TaVSn intermetallic (space group Imma), on the lattice of TaVGa | MACE-MPA-0 (machine-learned potential) | lowest zone-centre optic mode frequency (negative when imaginary): 44.39 cm^-1
NbPt2 intermetallic (space group Immm), +4.5% shear strain between [100] and [001] | BEEF-vdW | lowest zone-centre optic mode frequency (negative when imaginary): 99.05 cm^-1
geikielite (MgTiO3) (space group R-3), -4.5% uniaxial strain along [0001], other dimensions held | r2SCAN | mean nearest-neighbour (NN) spacing: 1.893 Å | shortest Mg nearest-neighbour distance: 2.006 Å | maximum first-shell Mg–neighbour separation r_max: 2.108 Å
zirconium titanium silicide (ZrTiSi2) (space group Amm2) | PBEsol (remark: without LO-TO splitting) | highest phonon wavenumber at q = 0 (without LO–TO splitting): 437 cm^-1
zirconium platinum aluminum germanide (Zr3PtAl3Ge2) (space group P-62m) | AM05 | density of states within about 0.2 eV of the Fermi energy: 0.816 states/eV per atom
Ca2SiAl (space group Cmcm), on the lattice of Ca2GaAl | HSE12s | density of states within about 0.2 eV of the Fermi energy: 0.472 states/eV per atom
CaYIrRh3 intermetallic (space group R3m) | WC (remark: doubtful: it includes the strain energy of another functional's geometry) | excess enthalpy over a mechanical mixture of F-43m CaYIr4 and F-43m CaYRh4: -5.772 meV per atom
Mn2FeIn intermetallic (space group F-43m) | PET-OMat-S (machine-learned potential) (remark: not the ground state) | formation energy from the elements: 0.3 eV per atom
ZrSSe (space group P3m1), +3% biaxial strain in the (0001) plane | MS1 | calculated lowest direct bandgap: 1.413 eV
Ba3GeO5 (space group P-43m) | HSE06 (remark: doubtful) | harmonic mean of the directional hole effective masses: 1.021 mₑ
Ta2NbRh9 intermetallic (space group P-3m1) | r2SCAN (remark: without LO-TO splitting) | highest phonon wavenumber at q = 0 (without LO–TO splitting): 258 cm^-1
tantalum titanium vanadium carbide (Ta2TiVC4) (space group Pmm2) | PBEsol | volume per atom: 11 Å3/atom
CrSiTe3 (space group R-3), +2.4% uniaxial strain along [1-100], other dimensions held | r2SCAN+D3(BJ) | mean nearest-neighbour (NN) spacing: 2.528 Å | shortest Si nearest-neighbour distance: 2.270 Å | maximum first-shell Si–neighbour separation r_max: 2.534 Å
HgAlSI (space group P3m1) | r2SCAN+D3(BJ) | electron effective mass: 0.26 mₑ
Ga2Se2Te (space group I41md), -1.5% biaxial strain in the (110) plane | TPSS | volume per atom: 29 Å3/atom [observed: unstrained Ga2Se2Te (I41md): volume 28.26 Å³/atom (diffraction)]
Heusler Co2MnGa, +1.6% uniaxial strain along [110] | MACE-MPA-0 (machine-learned potential) | strain energy Es: 2.299 meV per atom | applied uniaxial stress (σ > 0 for tension): 3.910 GPa
potassium lutetium fluoride (KLu2F7) (space group Cmmm) | r2SCAN | average ε∞: 2.113 | n∞ (orientational average): 1.454
Ca4AuCu intermetallic (space group I422), +2% biaxial strain in the (001) plane, other dimensions held | r2SCAN | density of states within about 0.2 eV of the Fermi energy: 0.693 states/eV per atom | strain energy Es: 5.980 meV per atom | mean biaxial stress (tension positive): 1.574 GPa
Zr3SSe3Te2 (space group P3m1) | LDA | volume per atom: 25 Å3/atom
YScZn2 intermetallic (space group P4/mmm) | HSE06 | volume per atom: 21 Å3/atom
cubic TiAl3, +0.5% uniaxial strain along [110] | PET-OMAD-S (machine-learned potential) | strain energy Es: 0.211 meV per atom | applied uniaxial stress (σ > 0 for tension): 0.811 GPa
ruthenium palladium nickel silicide (RuPdNi2Si8) (space group P4/mmm) | PBEsol | calculated band gap Eg: 0.0 eV
MnSiO3 (space group R-3), +1.6% biaxial strain in the (0001) plane, other dimensions held | PBEsol+U | total magnetic moment per atom: 0.0 μB per atom
ε-InSe (space group P-6m2), +0.8% uniaxial strain along [0001] | HSE06+D3 | calculated band gap Eg: 1.3 eV [observed: unstrained InSe (P-6m2): band gap 1.31 eV (4 K, near-band-edge photoluminescence peak)]
palladium silicide (Pd2Si) (space group Immm) | r2SCAN-L | calculated band gap Eg: 0.0 eV [observed: Pd2Si (P-62m): band gap 0 eV (a metal, no gap)]
27R-SiC (space group R3m), +3% uniaxial strain along [1-100], other dimensions held | HSE06 | calculated band gap Eg: 2.7 eV [observed: unstrained SiC (4H polytype, P63mc): band gap 3.26 eV]
Tl2PbBr2I2 (space group C2/m) | LDA (remark: doubtful: it includes the strain energy of another functional's geometry) | formation energy from the elements: -0.9 eV per atom
Ag2AlBTeSe3 (space group P1) | r2SCAN | calculated band gap Eg: 1.7 eV
BaScSiF (space group P4/nmm), +1.5% biaxial strain in the (100) plane | MACE-MPA-0 (machine-learned potential) | strain energy Es: 2.527 meV per atom | mean biaxial stress (tension positive): 1.038 GPa
tetragonal PtS, +0.75% shear strain between [001] and [100] | HSE06 | calculated band gap Eg: 1.6 eV [observed: unstrained PtS (P42/mmc): band gap 0.64 eV (thermal gap)]
strontium calcium tin sulfide (Sr3Ca3SnS8) (space group R-3m) | PBEsol | calculated band gap Eg: 1.1 eV
hafnium zirconium ruthenium arsenide (HfZrRu2As2) (space group P-4m2) | r2SCAN+SOC | density of states within about 0.2 eV of the Fermi energy: 1.115 states/eV per atom